Simulation summary

Q: What does DFT-r2SCAN give for orthorhombic GdScO₃ (uniaxial strain ε = -3% along [001])?
A: The largest spin moment on one atom is 6.911 μB, the energy relative to the unstrained cell is 7.748 meV/atom and the uniaxial stress, positive in tension is -6.408 GPa.

Task: estimate the DFT-PBEsol result for orthorhombic Sr₂PtAu (Amm2).
Answer: volume 26.9 Å³/atom

Task: estimate the DFT-PBEsol result for rhombohedral GdRhH₆ (R3̄m).
Answer: mean electron mass 2.12 m_e

Task: estimate the DFT-HSE06 result for cubic Mg₄TeSe₃ (Pm3̄m) (-2% isotropic strain within the (111) plane).
Answer: theoretical band gap 1.93 eV

Task: estimate the HSE06+D3(BJ) result for 3R-MoSe₂ (R3m) (uniaxial strain ε = +1.5% along [112̄0]).
Answer: theoretical band gap 1.36 eV
Measurements on MoSe2 (R3m) find an optical gap of 1.54 eV (nanostructure, 1 layer, photoluminescence).

Task: estimate the r2SCAN+D3(BJ)-ATM result for rhombohedral InS (R3̄m) (sheared by +4.5% between the [112̄0] and [0001] axes).
Answer: energy relative to the unstrained cell 1.642 meV/atom and shear stress 0.431 GPa

Q: What does DFT-r2SCAN give for trigonal PbV₂O₆ (P3̄1m)?
A: The theoretical smallest direct gap is 0.791 eV.
Experiment gives PbV2O6 (Pnma) a band gap of 2.6 eV.

Task: estimate the DFT-r2SCAN result for tetragonal NaSrP (P4/nmm).
Answer: density 2.389 g/cm³, mean distance to the nearest neighbour 2.810 Å, lattice constant a 5.896 Å, lattice constant c 5.661 Å and mean distance from the Sr site to its 4 nearest neighbours 3.047 Å

Q: What does DFT-PBEsol give for tetragonal SrPdP (I4₁md) (uniaxial strain ε = -0.5% along [100])?
A: The volume is 21.0 Å³/atom.

Q: What does rev-vdW-DF2 give for trigonal Hf₂PtSe₄Te₂ (P3m1)?
A: The density of states within about 0.2 eV of the Fermi level is 0.153 states/eV per atom.

Task: estimate the DFT-HSE06 result for rhombohedral Cd₄PbS₄Se (R3m).
Answer: energy of formation -0.68 eV/atom

Q: What does PET-MAD-S 1.6 (machine-learned potential) give for α-Zr (P63/mmc) (+1.5% shear strain between [11-20] and [0001])?
A: The energy relative to the unstrained cell is 0.475 meV/atom and the shear stress is 0.377 GPa.

Q: What does SCAN give for cubic LiTaIrAl (F4̄3m)?
A: The theoretical band gap is 0.58 eV.

Q: What does DFT-r2SCAN give for orthorhombic Ca₂Pd₄SiGeSb₂ (Amm2)?
A: The density of states within about 0.2 eV of the Fermi level is 0.416 states/eV per atom, the shear modulus (Hill average) is 24.73 GPa, the Young's modulus (Hill average) is 68.03 GPa, the Poisson's ratio (Hill average) is 0.375, the longitudinal speed of sound in a polycrystal is 4.225 km/s and the transverse speed of sound in a polycrystal is 1.888 km/s.

Q: What does rev-vdW-DF2 give for tetragonal Cs₂ZrBr₅I (I4mm)?
A: The energy of formation is -1.94 eV/atom.

Q: What does DFT (LDA) give for hexagonal VSe (P6₃/mmc) (remark: not the ground state)?
A: The volume is 16.1 Å³/atom.
Experiment gives it a volume of 16.59 Å³/atom (diffraction).

Q: What does WC give for antiperovskite Ba₃SnO?
A: The theoretical band gap is 0.00 eV.

Task: estimate the r2SCAN+D3(BJ) result for rhombohedral Bi₂Te₃ (+3% strain along the [112̄0] axis, no transverse cell relaxation).
Answer: energy relative to the unstrained cell 6.459 meV/atom and uniaxial stress, positive in tension 1.929 GPa

Q: What does PET-OMat-S (machine-learned potential) give for trigonal In₂AlN₂As (P3m1)?
A: The volume is 18.0 Å³/atom.

Task: estimate the mBJ result for rhombohedral Ca₂PtSe (R3̄m).
Answer: mean electron mass 0.25 m_e

Q: What does DFT-HSE06 give for orthorhombic Ba₄SeTe₃ (Pmmm)?
A: The theoretical band gap is 2.36 eV.

Task: estimate the evGW0@r2SCAN result for triclinic CsYIn₂I₄Br₂ (P1) (uniaxial strain ε = +2% along [001]).
Answer: theoretical smallest direct gap 4.165 eV

Q: What does r2SCAN+rVV10 give for tetragonal InF (P4/nmm)?
A: The highest zone-centre vibration of the computed cell is 270.0 cm⁻¹.

Task: estimate the BLYP result for monoclinic Ta₂Nb₂CN (Pm).
Answer: density of states within about 0.2 eV of the Fermi level 0.435 states/eV per atom

Q: What does G0W0+BSE give for K2CdZrO4 (I-4)?
A: The binding energy of the lowest direct exciton is 0.827 eV, the energy of the lowest bright exciton is 4.476 eV and the refractive index at 589 nm with excitons is 1.833.

Task: estimate the DFT (LDA) result for tetragonal Ca₂CuInS₄ (I4̄2m) (remark: doubtful).
Answer: hole mass (harmonic mean over directions) 2.821 m_e

Task: estimate the DFT-PBEsol result for hexagonal Hf₂TiMnAl₃ (P6mm) (uniaxial strain ε = -2% along [112̄0]).
Answer: net moment 0.16 μB/atom

Q: What does DFT (LDA) give for monoclinic CuGaO₂ (C2/m)?
A: The theoretical band gap is 1.01 eV.
In the lab, CuGaO2 (phase not stated) shows an optical gap of 3.6 eV (direct absorption edge, at F and L points).

Q: What does DFT-HSE06 give for cubic Ca₄TeSe₃ (Pm3̄m)?
A: The theoretical smallest direct gap is 2.786 eV.

Q: What does DFT-r2SCAN give for TaCo (Pm-3m) (remark: not the ground state; without LO-TO splitting)?
A: The top optical phonon is 199 cm-1.

Task: estimate the DFT-PBEsol result for tetragonal Ag₂NiGeS₄ (I4̄).
Answer: net moment 0.17 μB/atom

Q: What does DFT-PBEsol give for trigonal Al₃BN₃Sb (P3m1)?
A: The volume is 12.6 Å³/atom.